Benchmark for Heusler LiAg2Sn

Volume: calculated: PET-OMAD-S (machine-learned potential) 17.52 Å³/atom; r2SCAN+rVV10 17.81 Å³/atom; MACE-MPA-0 (machine-learned potential) 18.39 Å³/atom; SCAN 17.85 Å³/atom; DFT (r2SCAN) 18.12 Å³/atom; rVV10 18.82 Å³/atom; BLYP 20.31 Å³/atom; DFT (PBEsol) 17.55 Å³/atom; DFT (LDA) 17.02 Å³/atom; rev-vdW-DF2 18.96 Å³/atom; optB88-vdW 18.58 Å³/atom; DFT (PBE) 18.66 Å³/atom; RPBE 19.15 Å³/atom; revTPSS 17.47 Å³/atom | lab: 17.90 Å³/atom (293 K, diffraction)
Lattice constant a: calculated: DFT (PBEsol) 6.548 Å; DFT (PBE) 6.684 Å; DFT (r2SCAN) 6.62 Å | lab: 6.592 Å (X-ray diffraction)